First-principles data

| crystal | space group | system | functional | calculated band gap [eV] | experiment |
|---|---|---|---|---|---|
| monoclinic Ba2BiTaO6 | C2/m, #12 | - | HSE06@PBE | 3.7 | Ba2BiTaO6 (R-3): band gap = 3.2 eV (film, 40 nm, optical absorption) |
| SbGaSe2Te | R3m | - | revPBE+D3(BJ) | 0.0 | - |
| trigonal ordered GaTe0.5Se0.5 | P3m1, #156 | 2D form, 2-layer slab | PBE+D3 | 0.9 | GaTe0.5Se0.5 (alloy, monoclinic, C2/m): band gap = 1.8 eV (nanostructure, photoluminescence) |
| TiSiO4 | C2/m | (100) surface, 13.3 Å film | PBEsol | 1.5 | - |
| LiMg7 | Im-3m | - | PBEsol | 0.0 | - |
| trigonal Al4TeSSe2 | P3m1, #156 | - | HSE06 | 1.2 | - |
| tetragonal HfO2(100) slab | P42/nmc, #137 | 5.4 Å thin film | LDA | 2.5 | bulk HfO2 (phase not stated): band gap = 5.68 eV |
| BaSnF4 | P4/nmm | - | HSE06@PBE | 4.5 | - |